{"compound": "HfSiSe (hafnium silicon selenide)", "space_group": "P4/nmm, tetragonal", "system": "(100) face, 3.6 Å film", "method": "r2SCAN meta-GGA", "ionization potential [eV]": 5.00}
{"compound": "AgLiS", "space_group": "Cmcm, orthorhombic", "system": "(100) face, 4.5 Å film", "method": "DFT-LDA", "surface formation energy [J m⁻²]": 0.43}
{"compound": "LaB6 (lanthanum hexaboride)", "space_group": "Pm-3m, cubic", "system": "(110) face, 5.8 Å film", "method": "DFT (PBEsol)", "calculated band-gap energy [eV]": 0.00}
{"compound": "ordered Zr0.5Ti0.5O2", "space_group": "I41/a, tetragonal", "method": "DFT (PBEsol)", "crystal density [g cm⁻³]": 5.293, "mean nearest-neighbor separation [angstrom]": 1.894, "cell length a [angstrom]": 4.947, "lattice parameter c [angstrom]": 10.41, "average bond length from Zr to its 4 closest atoms [angstrom]": 2.139, "average bond length from Ti to its 4 closest atoms [angstrom]": 1.845, "observed": "Zr0.5Ti0.5O2 (orthorhombic, Pbcn): density = 5.15 g/cm³ (theoretical density from unit cell)"}
{"compound": "AlIn5Ga2N6As2", "space_group": "Imm2, orthorhombic", "method": "PET-OMat-S (machine-learned potential)", "bulk elastic modulus [GPa]": 99}
{"compound": "KAlF4 (potassium tetrafluoroaluminate)", "space_group": "P4/mbm, tetragonal", "system": "neutral K monovacancy, 24-atom cell, from the pure elements", "method": "PBE+D3", "remark": "doubtful: it includes the strain energy of another functional's geometry", "formation energy E_f [eV]": 6.99}
{"compound": "CdHgZn2Cl8", "system": "free-standing 2D crystal", "method": "WC", "electron affinity (EA) [eV]": 4.85}
{"compound": "Mn2CoNi", "space_group": "P4/mmm, tetragonal", "system": "(110) face, 8.1 Å film", "method": "DFT (PBEsol)", "vacuum work function [eV]": 4.74}
{"compound": "SrCuSb", "space_group": "P63/mmc", "system": "neutral Sb-on-Cu antisite, 24-atom cell", "method": "r2SCAN meta-GGA", "electronic DOS in a window of about ±0.4 eV centered on the Fermi energy [states/eV per atom]": 0.154}
{"compound": "L12 PtFe3", "system": "(111) face, 8.6 Å film", "method": "DFT (PBEsol)", "magnetic moment [μB/atom]": 2.22}
{"compound": "CrTaO4 (chromium tantalate)", "space_group": "Cmmm, orthorhombic", "system": "(100) face, 13.0 Å film", "method": "DFT (PBE)", "mean nearest-neighbor separation [angstrom]": 1.925, "vertical distance between the film's topmost and bottommost nuclei [angstrom]": 12.37, "min. internuclear distance [angstrom]": 1.832}
{"compound": "HfO2", "space_group": "P21212", "system": "(010) surface, 5.1 Å film", "method": "optB88-vdW", "electron affinity (EA) [eV]": 1.78, "observed": "HfO2 (phase not stated): electron affinity = 2.7 eV"}
{"compound": "hexagonal close-packed osmium", "system": "(10-10) face, 7.1 Å film", "method": "PET-OMat-S (machine-learned potential)", "surface formation energy [J m⁻²]": 3.24}
{"compound": "NbWS4", "space_group": "Pm, monoclinic", "system": "free-standing 2D crystal, 2 layers", "method": "DFT-LDA", "electronic DOS in a window of about ±0.2 eV centered on the Fermi energy [states/eV per atom]": 0.491}
{"compound": "ordered Al0.4Ga0.6As", "space_group": "Cm, monoclinic", "system": "Sn atom occupying an Al lattice site (site 2 of 2), 1 in 6", "method": "r2SCAN meta-GGA", "remark": "doubtful: it includes the strain energy of another functional's geometry", "ΔE_sub [eV]": 1.98}
{"compound": "LiZn3", "space_group": "P63/mmc", "method": "DFT (PBEsol)", "remark": "doubtful", "electronic DOS in a window of about ±0.4 eV centered on the Fermi energy [states/eV per atom]": 0.217}
{"compound": "SnGe2SiO8", "space_group": "C2", "method": "mBJ", "electron effective mass m* [mₑ]": 0.78}
{"compound": "ordered PtS1.5Te0.5", "system": "free-standing 2D crystal", "method": "DFT-LDA", "remark": "doubtful", "ionization potential [eV]": 5.37}
{"compound": "MgBe2PN", "space_group": "C2/m, monoclinic", "method": "DFT (PBEsol)", "average volume per atom [Å^3/atom]": 10.7}
{"compound": "Ba2SnO4 (barium orthostannate)", "space_group": "I4/mmm, tetragonal", "system": "(001) face, 13.4 Å film", "method": "DFT (PBEsol)", "ionization potential [eV]": 3.74}
{"compound": "wurtzite gallium antimonide", "system": "(11-20) face, 8.6 Å film", "method": "r2SCAN meta-GGA", "ionization potential [eV]": 5.01, "observed": "GaSb (F-43m): ionisation energy = 4.8 eV (photoemission threshold)"}
{"compound": "rhombohedral graphite (carbon)", "system": "free-standing 2D crystal, 3 layers", "method": "DFT-LDA", "remark": "doubtful", "vacuum work function [eV]": 4.51, "observed": "C (graphene monolayer, P63/mmc): work function = 4.65 eV (monolayer, ultraviolet photoemission spectroscopy)"}
{"compound": "BiSbTe3", "space_group": "R3m, rhombohedral", "system": "free-standing 2D crystal, 2 layers", "method": "HSE06@PBE", "calculated band-gap energy [eV]": 0.69}
{"compound": "ordered W0.5Mo0.5C", "space_group": "P-6m2, hexagonal", "method": "BLYP", "electronic DOS in a window of about ±0.2 eV centered on the Fermi energy [states/eV per atom]": 0.187, "mean magnitude of the group velocity on the Fermi surface [10⁵ m/s]": 5.484}
{"compound": "Cu3Au-type AuAg3", "system": "(111) face, 4.8 Å film", "method": "WC", "vacuum work function [eV]": 4.94}
{"compound": "L10 NiPt", "space_group": "P4/mmm", "system": "(110) surface, 11.4 Å film", "method": "vdW-DF-C09", "vacuum work function [eV]": 5.18}
{"compound": "GaAl3P3As", "space_group": "R3m, rhombohedral", "method": "HSE06 hybrid DFT", "calculated smallest direct gap [eV]": 2.715}
{"compound": "In2B", "space_group": "Pnnm, orthorhombic", "method": "PET-OMat-S (machine-learned potential)", "average volume per atom [Å^3/atom]": 19.5}
{"compound": "ordered Ge1.5Si1.5N4", "space_group": "C2, monoclinic", "system": "neutral Ge monovacancy (site 1 of 2), 28-atom cell, from the pure elements", "method": "DFT (PBE)", "formation energy E_f [eV]": 7.74}
{"compound": "LaCu2InO4", "space_group": "C2/m, monoclinic", "system": "(010) face, 7.3 Å film", "method": "r2SCAN meta-GGA", "ionization potential [eV]": 4.23}
{"compound": "Hf2MnAs2", "space_group": "Cm, monoclinic", "method": "DFT (PBEsol)", "magnetic moment [μB/atom]": 0.43}
{"compound": "α-PtO2", "space_group": "P-3m1", "system": "sheet, 4 layers", "method": "WC", "harmonic average of the effective mass of holes over crystal directions [mₑ]": 1.864}